{"compound": "Mn2SnS4", "space_group": "Cmmm", "system": "substitutional phosphorus impurity at the sulfur site (5-fold site), 1/16 substitution", "method": "r²SCAN+rVV10", "remark": "doubtful: it includes the strain energy of another functional's geometry", "substitution energy [eV]": 2.34}
{"compound": "HfTiZr6Pd4", "space_group": "I4mm", "method": "r2SCAN", "ΔH_f [eV atom⁻¹]": -0.49}
{"compound": "HfZrNb2N4", "space_group": "P-6m2", "system": "neutral hafnium vacancy, relative to the pure elements, supercell of 32 atoms", "method": "r²SCAN+D3(BJ)+SOC", "remark": "doubtful: it includes the strain energy of another functional's geometry", "formation energy [eV]": 2.06}
{"compound": "ZrNbAlC", "space_group": "P-3m1", "system": "substitutional tin impurity at the aluminum site, 1/8 substitution", "method": "TM", "electronic DOS in a window of about ±0.4 eV centered on the Fermi energy [states/eV per atom]": 0.375}
{"compound": "KNaTeBr6", "space_group": "P312", "method": "HISS", "calculated band gap [eV]": 3.50}
{"compound": "Pd2F5", "space_group": "P-1", "system": "substitutional chlorine impurity at the fluorine site (site 2 of 3), 1/20 substitution", "method": "HSE06", "remark": "doubtful: it includes the strain energy of another functional's geometry", "substitution energy [eV]": 0.87}
{"compound": "Ta3Nb4", "space_group": "I4/mmm", "system": "(110) surface, 4.6 Å film", "method": "r²SCAN+SOC", "calculated band gap [eV]": 0.00}
{"compound": "La2Ru5Si4", "space_group": "Fmmm", "system": "Au substituting for Ru (site 2 of 3), 5% Au", "method": "r2SCAN", "lattice parameter a [Å]": 5.918, "b-axis length [Å]": 10.31, "c-axis lattice parameter [Å]": 12.71, "average bond length at the dopant site (4 nearest neighbors) [Å]": 2.568, "atomic volume change ΔΩ/Ω_0 [%]": 0.211}
{"compound": "NaCoF3(100) slab", "space_group": "Pnma", "system": "film thickness 11.2 Å", "method": "HSEsol", "remark": "not the ground state", "ionisation energy [eV]": 6.87}
{"compound": "KRhTe2", "space_group": "P-3m1", "system": "(10-10) surface, 10.6 Å film", "method": "TM", "remark": "doubtful: it includes the strain energy of another functional's geometry", "surface formation energy [J m-2]": 0.54}
{"compound": "Cu2PSe4(101) slab", "space_group": "I-42m", "system": "film thickness 4.8 Å", "method": "optB86b-vdW", "remark": "doubtful: it includes the strain energy of another functional's geometry", "surface formation energy [J m-2]": 0.37}
{"compound": "post-perovskite MgGeO3", "space_group": "Cmcm", "method": "LC-ωPBE", "calculated widest gap in the density of states around E_F [eV]": 10.66, "calculated HOMO-LUMO gap [eV]": 10.66, "lab value": "MgGeO3 (Pbca): optical gap = 5.68 eV (polycrystal, 295 K, diffuse reflectance)"}
{"compound": "Fe4CoNi3B4", "space_group": "Amm2", "method": "r2SCAN", "electronic DOS in a window of about ±0.4 eV centered on the Fermi energy [states/eV per atom]": 0.542, "spin polarisation in the vicinity of the Fermi level [%]": -41.18, "maximum local spin moment [μB]": 2.485}
{"compound": "TiNiAl6", "space_group": "C2", "method": "TM", "remark": "doubtful: it includes the strain energy of another functional's geometry", "ΔH_f [eV atom⁻¹]": -0.29}
{"compound": "BaTl2Cr2O8", "space_group": "R-3m", "system": "neutral chromium vacancy, calculated in a cell of 26 atoms", "method": "LDA+U", "calculated widest gap in the density of states around E_F [eV]": 1.786, "calculated HOMO-LUMO gap [eV]": 1.786}
{"compound": "Sc3Pt2Ga3(10-10) slab", "space_group": "P-62m", "system": "film thickness 18.3 Å", "method": "LDA", "electronic DOS in a window of about ±0.2 eV centered on the Fermi energy [states/eV per atom]": 0.595}